We ran WC on RbCeSe<sub>2</sub> in R-3m and found that its magnetization M is 0.2 μ_B/atom. We ran hybrid DFT (HSE06) on a thin (110)-oriented layer of PtHg (thickness ≈ 8 Å, Mn substituted for the outermost Hg) and found that its magnetization M is 1.2 μ_B/atom. When a thin (101)-oriented layer of TiHg (thickness ≈ 14 Å, Cd substituted for the outermost Hg) is calculated with DFT-PBEsol (remark: doubtful), the magnetization M is 0.2 μ_B/atom. When KRhF<sub>6</sub> in R-3m is calculated with hybrid DFT (HSE06), the magnetization M is 0.2 μ_B/atom. When the (100) surface plane of CoNi<sub>4</sub>Cu<sub>5</sub> in C2/m (12.4 Å thick) is calculated with DFT-PBEsol, the magnetization M is 0.3 μ_B/atom. We ran rVV10+SOC on a two-dimensional (2D) nanosheet of UNI in P4/nmm (2 layers thick) and found that its magnetization M is 0.6 μ_B/atom. We ran DFT-PBEsol on the (100) surface plane of MnFeAl in I4mm (9.3 Å thick) (remark: doubtful) and found that its magnetization M is 0.5 μ_B/atom. We ran DFT-PBEsol on MnCuGa in P-6m2 and found that its magnetization M is 1.0 μ_B/atom. When PdNi3 in C2/m is calculated with hybrid DFT (HSE06) (remark: doubtful: the cells may be in different spin or electronic states, so their differences needn't come from the stated change), the magnetization M is 0.8 μ_B/atom. Measurements on Ni0.75Pd0.25 (alloy, Fm-3m) find a saturation moment per atom of 0.59 μB. When the (110) surface plane of CrIr<sub>2</sub>Zn in P4/mmm (5.8 Å thick) is calculated with DFT (r2SCAN), the magnetization M is 0.6 μ_B/atom. We ran DFT (r2SCAN) on the (110) surface of CrAl4 in I4/m (9.1 Å film) and found that its magnetization M is 0.6 μ_B/atom. When Fe<sub>2</sub>NiGa in I4/mmm is calculated with hybrid DFT (HSE06), the magnetization M is 1.5 μ_B/atom. When Fe2NiGa (inverse Heusler, Hg2CuTi type, F-43m) is measured, the saturation moment per atom is 1.222 μB (SQUID magnetometry). When a thin (10-10)-oriented layer of Ca<sub>3</sub>MnGa<sub>3</sub>Ge<sub>2</sub> (~12 Å thick, indexed on the ordered crystal's axes, outermost Ca replaced by Sr) is calculated with DFT-PBEsol, the magnetization M is 0.4 μ_B/atom. We ran DFT (r2SCAN) on Zr<sub>5</sub>NbFe<sub>3</sub>Zn<sub>3</sub> in Cmm2 and found that its magnetization M is 0.1 μ_B/atom. When the (10-10) surface of CmCl3 in P63/m (12.7 Å film) is calculated with PBEsol+U, the magnetization M is 1.8 μ_B/atom. We ran DFT (r2SCAN) on the (11-20) surface plane of TiBiSe<sub>2</sub> in P-6m2 (7.0 Å thick) and found that its magnetization M is 0.0 μ_B/atom. When the (11-20) surface plane of Ir<sub>2</sub>CoPt in R3m (8.1 Å thick) is calculated with DFT-PBEsol, the magnetization M is 0.5 μ_B/atom. We ran hybrid DFT (HSE06) on Fe4IrAl5 in P4/mmm (remark: doubtful: the run may have ended in a false, metastable or unconverged electronic or spin state) and found that its magnetization M is 0.6 μ_B/atom. When the (10-10) surface of RbNiBr3 in P63/mmc (12.5 Å film) is calculated with optPBE-vdW (remark: not the ground state), the magnetization M is 0.4 μ_B/atom. When a sheet of VSnSe4 in C2/m (2 layers) is calculated with HSE06+D3(BJ), the magnetization M is 0.2 μ_B/atom. We ran BEEF-vdW on ScCo<sub>2</sub>Zn in Cmcm and found that its magnetization M is 0.1 μ_B/atom. We ran BLYP on the (110) surface plane of CrRh<sub>4</sub> in I4/m (8.4 Å thick) and found that its magnetization M is 0.2 μ_B/atom. When the (100) surface of RuCo2Ni3Al6 in P2/m (6.0 Å film) is calculated with BLYP, the magnetization M is 0.0 μ_B/atom. When the (10-10) surface plane of IrNi in R-3m (3.8 Å thick) is calculated with DFT (r2SCAN), the magnetization M is 0.9 μ_B/atom.